Calculated properties

With DFT-HSE06, we obtain for orthorhombic HfS8Zr3 (Cmmm, orthorhombic) a calculated minimum vertical band gap of 0.450 eV.

Calculations on monoclinic Li2NbO6Ta (C2, monoclinic) with PBE0@PBE yield a calculated minimum vertical band gap of 6.527 eV.

With DFT-PBE, we obtain for InSc2N3 (P-3m1) (+1.6% biaxial strain in the (0001) plane) a calculated minimum vertical band gap of 2.224 eV.

With HSE06@PBE, we obtain for PbHgTe2 (R3m) a calculated minimum vertical band gap of 1.023 eV.

With GW (G0W0 from PBE), we obtain for orthorhombic GeSi11 (Pmm2, orthorhombic) a calculated minimum vertical band gap of 1.123 eV.

With DFT-HSE06, we obtain for Nb2O5 (Pbam) a calculated minimum vertical band gap of 4.035 eV. In experiments on Nb2O5 (orthorhombic, Pbam), the band gap is 3.5 eV.

Calculations on a sheet of BiAsSe2Te (-1% biaxial strain in its plane) with HSE03 yield a calculated minimum vertical band gap of 1.514 eV.

With HSE06@PBE, we obtain for InGa7Se4S4 (Cm) (-1% uniaxial strain along [010]) a calculated minimum vertical band gap of 1.927 eV.

Calculations on cubic lanthanum aluminate (Pm-3m, cubic) (under +2.25% shear between [110] and [001]) with PBE0@PBE yield a calculated minimum vertical band gap of 5.908 eV. Measurements on unstrained LaAlO3 (R-3c) find a band gap of 5.6 eV (single crystal, optical measurement).

Calculations on trigonal Cd3S4Zn (P3m1, trigonal) ((0001) in-plane biaxial strain of +2.4%) with HSE06@PBE yield a calculated minimum vertical band gap of 2.377 eV.

With HSE06@PBE, we obtain for Li2PbMgP2O8 (P-3) a calculated minimum vertical band gap of 6.484 eV.

Calculations on matlockite-type BaClF (P4/nmm, tetragonal) ((001) in-plane biaxial strain of +0.8%) with PBE+D3(BJ) yield a calculated minimum vertical band gap of 5.440 eV.

Calculations on orthorhombic GeO6Si2 (C222, orthorhombic) (uniaxial [001] strain of -2.25%, laterally clamped) with HSE06@PBE yield a calculated minimum vertical band gap of 6.744 eV.

With r2SCAN+rVV10, we obtain for trigonal Al4SSe2Te (P3m1, trigonal) a calculated minimum vertical band gap of 1.842 eV.

With DFT-PBEsol, we obtain for monoclinic HZO (HfZrO4) (Pc, monoclinic) ((001) in-plane biaxial strain of -1.5%) a calculated minimum vertical band gap of 4.138 eV.

Calculations on monoclinic GeO6SiTi (P2, monoclinic) ((001) in-plane biaxial strain of -1%) with DFT-HSE06 yield a calculated minimum vertical band gap of 6.180 eV.

Calculations on a two-dimensional (2D) nanosheet of MoSSe with HSEsol yield a calculated minimum vertical band gap of 2.262 eV.

With DFT (LDA), we obtain for zincblende gallium phosphide a calculated minimum vertical band gap of 1.752 eV. When GaP (F-43m) is measured, the smallest direct gap is 2.8 eV (zincblende, 0 K).

With GW (G0W0 from PBEsol), we obtain for orthorhombic AlB3N3P (Pmm2, orthorhombic) (at 3 gigapascals) a calculated minimum vertical band gap of 2.013 eV.

With GLLB-SC, we obtain for ZrSiC2 (P3m1) a calculated minimum vertical band gap of 1.778 eV.

With HSE06@PBE, we obtain for rhombohedral CdK2O6Se2 (R-3m, rhombohedral) a calculated minimum vertical band gap of 5.391 eV.

With PBE0@PBE, we obtain for orthorhombic HgS2Se2Zn3 (Amm2, orthorhombic) ((010) in-plane biaxial strain of +2%) a calculated minimum vertical band gap of 2.348 eV.

Calculations on tetragonal GeHfO8SiZr (I-4, tetragonal) (-2.4% strain applied along the [001] axis) with DFT-r2SCAN yield a calculated minimum vertical band gap of 5.052 eV.

With DFT-PBEsol, we obtain for Y6ScAlN8 (C2/m) (remark: doubtful: the gap is so narrow that the bands may be crossed or inverted) a calculated minimum vertical band gap of 0.450 eV.